DFT results

PET-OMAD-S (machine-learned potential) gives B2 MoW [Pm-3m] a longitudinal speed of sound in a polycrystal of 5.310 km/s, a transverse speed of sound in a polycrystal of 2.680 km/s and an elastic Debye temperature of 358.8 K. PET-OMAD-S (machine-learned potential) gives double perovskite InNaCs$_{2}$F$_{6}$ a longitudinal speed of sound in a polycrystal of 3.614 km/s, a transverse speed of sound in a polycrystal of 2.031 km/s and an elastic Debye temperature of 259.1 K. DFT-PBEsol gives K4ICl3 [Pm-3m] a longitudinal speed of sound in a polycrystal of 3.393 km/s, a transverse speed of sound in a polycrystal of 1.892 km/s and an elastic Debye temperature of 193.0 K. DFT-PBEsol predicts that AlInP$_{2}$ [P3m1] (+1.6% biaxial strain parallel to (0001)) has a longitudinal speed of sound in a polycrystal of 5.684 km/s, a transverse speed of sound in a polycrystal of 3.179 km/s and an elastic Debye temperature of 368.6 K. MACE-MPA-0 (machine-learned potential) gives Ag$_{7}$Li [Fm-3m] a longitudinal speed of sound in a polycrystal of 3.454 km/s, a transverse speed of sound in a polycrystal of 1.673 km/s and an elastic Debye temperature of 214.7 K. PET-OMAD-S (machine-learned potential) gives AlRhLi$_{2}$ [F-43m] a longitudinal speed of sound in a polycrystal of 5.456 km/s, a transverse speed of sound in a polycrystal of 2.906 km/s and an elastic Debye temperature of 410.5 K. DFT-PBE predicts that α-CsCl [Pm-3m] has a longitudinal speed of sound in a polycrystal of 3.001 km/s, a transverse speed of sound in a polycrystal of 1.615 km/s and an elastic Debye temperature of 164.1 K. As measured, it has a longitudinal speed of sound of 2.82 km/s (CsCl type, 286 K, Hill average from single-crystal constants, ultrasonic pulse), a transverse speed of sound of 1.585 km/s (CsCl structure, polycrystal, derived from elastic constants and density, VRH average) and a Debye temperature of 161.3 K (CsCl type, 286 K, from elastic constants, Hill average from single-crystal constants). DFT-PBEsol gives α-GeTe (-0.8% biaxial strain parallel to (0001)) a longitudinal speed of sound in a polycrystal of 3.791 km/s, a transverse speed of sound in a polycrystal of 2.336 km/s and an elastic Debye temperature of 259.1 K. As measured, unstrained GeTe (R3m) has a longitudinal speed of sound of 2.98 km/s (polycrystal, 300 K, resonant ultrasound) and a transverse speed of sound of 1.8 km/s (polycrystal, resonant ultrasound spectroscopy). As measured, unstrained GeTe (trigonal, distorted NaCl, R3m) has a Debye temperature of 205 K (calorimetric, 3-D Debye fit to heat capacity, 50 K to room temperature). DFT-PBEsol predicts that Al$_{3}$Ru$_{2}$Ni [P-3m1] has a longitudinal speed of sound in a polycrystal of 6.987 km/s, a transverse speed of sound in a polycrystal of 3.997 km/s and an elastic Debye temperature of 567.2 K. PET-OMAD-S (machine-learned potential) gives BeTe [F-43m] (at 6 GPa) a longitudinal speed of sound in a polycrystal of 4.963 km/s, a transverse speed of sound in a polycrystal of 2.733 km/s and an elastic Debye temperature of 332.4 K. DFT-PBEsol gives A15 Nb$_{3}$Sb a longitudinal speed of sound in a polycrystal of 5.753 km/s, a transverse speed of sound in a polycrystal of 3.103 km/s and an elastic Debye temperature of 393.9 K. Measurements on it find a Debye temperature of 345 K (by calorimetry). PET-OMAD-S (machine-learned potential) gives rock-salt CsBr [Fm-3m] a longitudinal speed of sound in a polycrystal of 2.259 km/s, a transverse speed of sound in a polycrystal of 1.204 km/s and an elastic Debye temperature of 111.4 K. In the lab, CsBr (CsCl structure, Pm-3m) shows a longitudinal speed of sound of 2.464 km/s (polycrystal, derived from elastic constants and density, VRH average). In the lab, CsBr (CsCl type, Pm-3m) shows a transverse speed of sound of 1.413 km/s (single crystal, 286 K, Hill average of single-crystal constants, ultrasonic pulse). In the lab, CsBr (Pm-3m) shows a Debye temperature of 148.8 K.